compound, symmetry, case, functional, theoretical minimum direct band gap [eV], experiment
CdMg3F8, Cmmm, +1.5% uniaxial strain parallel to [100], PBE0@PBE, 8.204, -
TiCdO3, R3c, -, B3LYP, 4.506, "TiCdO3 (Pnma): band gap = 2.8 eV (powder, diffuse reflectance)"
W4S5Se3, Pm, -, GW (G₀W₀@PBE), 1.774, -
Mo4S5Se3, Pm, "Pm ordering, 35% unlike pairs", HSE06, 1.611, -